Comparing methods with experiment: lattice constant a

4H-Ag: expt.: 2.886 Å (diffraction) | calculated: PBEsol 2.871 Å; r2SCAN 2.906 Å; PBE 2.919 Å; LDA 2.831 Å
BaIr2As2 (I4/mmm): expt.: 4.052 Å (polycrystal, 295 K, powder X-ray diffraction) | calculated: r2SCAN 4.068 Å
Th2Zn17-type Y2Co17: expt.: 8.344 Å (rhombohedral); 8.34 Å (Th2Zn17 type) | calculated: r2SCAN 8.265 Å
Sc2CdSe4 (Fd-3m): expt.: 11.208 Å (experimental value from ICSD) | calculated: PBEsol 11.18 Å; r2SCAN 11.28 Å
beta-Ti: expt.: 3.32 Å (β, bcc, above 880 C); 3.307 Å (β (bcc), above 900 °C); 3.33 Å (β (bcc)) | calculated: PBE 3.253 Å; PBEsol 3.207 Å; r2SCAN 3.254 Å; LDA 3.162 Å
ErTiGe (P4/nmm): expt.: 4.011 Å (diffraction); 4.001 Å (diffraction) | calculated: PBEsol 4.004 Å
CeRh3 (Pm-3m): expt.: 4.023 Å (diffraction); 4.02 Å (Cu3Au type); 4.037 Å (Cu3Au type); 4.012 Å (Cu3Au type) | calculated: LDA 3.969 Å; HSE06 4.006 Å; PBEsol 3.998 Å; PBE0 4.008 Å; r2SCAN 4.032 Å
CaIn (Pm-3m): expt.: 3.856 Å (CsCl type) | calculated: PBEsol 3.797 Å; r2SCAN 3.842 Å; PBE 3.862 Å
Mn3Pd20P6 (Fm-3m): expt.: 11.956 Å | calculated: PBE 12.07 Å
triple perovskite Ba3NiNb2O9: expt.: 5.755 Å (1:2 ordered hexagonal perovskite); 5.751 Å (powder); 5.755 Å (2 K, neutron powder diffraction) | calculated: r2SCAN 5.759 Å; PBE+U 5.828 Å
L12 MgPt3: expt.: 3.906 Å (Cu3Au type) | calculated: r2SCAN 3.929 Å
2H-GaAs: expt.: 3.989 Å (powder) | calculated: PBEsol 3.991 Å; PBE 4.053 Å; LDA 3.955 Å; r2SCAN 3.994 Å; HSE06 4.005 Å